compound	space group	case	method	remark	result	expt.
BaMgLa2O5	Immm	Sr substituting for Ba, 1 in 5	HSE06	-	substitution energy 0.3 eV	-
(100)-oriented GaCuPt2Sr surface	I-4m2	thickness t = 8.3 Å	MS-PBEl	-	density of states within about 0.2 eV of the Fermi level 0.476 states/eV per atom	-
(010)-oriented boron trioxide-II surface	-	thickness t = 4.6 Å	r2SCAN	-	electron affinity 1.0 eV	-
A15 Ti3Ir	Pm-3n	Zn substituting for Ir, 1 in 8	PET-OMat-S (machine-learned potential)	-	substitution energy 2.0 eV	-
In4GaTe3Se2	Cm	neutral Te vacancy (site 2 of 3), 30-atom cell, from the pure elements	HSE06	doubtful: it includes the strain energy of another functional's geometry	formation energy 0.8 eV	-
AgMgKS2	P2/c	neutral interstitial Xe (Xe_i), 40-atom cell, μi = μi(pure element)	r2SCAN+D3(BJ)	-	formation energy 2.0 eV	-
Cu6Mg6Ca	C2/m	neutral Cu vacancy (V_Cu) (site 1 of 2), supercell size: 26 atoms	HSE06	-	density of states within about 0.4 eV of the Fermi level 0.336 states/eV per atom	-
NbTi3Zr2N6	Pm	neutral Zr antisite on the Ti site (Zr_Ti) (site 1 of 3), 24-atom cell, μi = μi(pure element)	OFR2	doubtful: it includes the strain energy of another functional's geometry	formation energy 0.0 eV	-
TaNb6Ru7	P-1	W substituting for Nb (8-fold site), 1 in 12	PBEsol	-	density of states within about 0.4 eV of the Fermi level 0.640 states/eV per atom	-
orthorhombic CuGeO3	Pmma	Pb substituting for Ge, 1 in 8	HSE06+D3(BJ)	not the ground state	calculated widest gap near the Fermi level 2.212 eV; calculated gap between filled and empty levels 2.212 eV; net spin moment of the cell 8 μB; largest spin moment on one atom 0.777 μB	undoped CuGeO3 (Pmma): optical gap = 3.5 eV (roughly, at an unstated temperature, from the absorption edge)
W7Ti2	P-3m1	vanadium atom occupying a W lattice site (next to 4 Ti and 10 W), 1 out of 28	HSE06	doubtful: it includes the strain energy of another functional's geometry	substitution energy 0.2 eV	-
(110)-oriented CuPt3 surface	P4/mmm	thickness t = 7.7 Å	r2SCAN+SOC	doubtful: it includes the strain energy of another functional's geometry	surface energy 2.0 J/m2	-
RuCu	-	(11-20) film, about 8 Å thick, with Mn for the outermost Ru	PBEsol	-	work function 4.2 eV	-
Ga4Cu4Ca3	I-42m	Cd atom occupying a Ga lattice site (Cd_Ga), 1 out of 12	PBEsol	-	density of states within about 0.4 eV of the Fermi level 0.468 states/eV per atom	-
Ti2MnIn	P4/mmm	(110) surface, 4.3 Å film	r2SCAN+rVV10	-	work function 4.5 eV	-
Al2In2N3P	P3m1	neutral Al vacancy (V_Al) (site 1 of 2), 32-atom cell, μi = μi(pure element)	PBEsol	-	formation energy 4.5 eV	-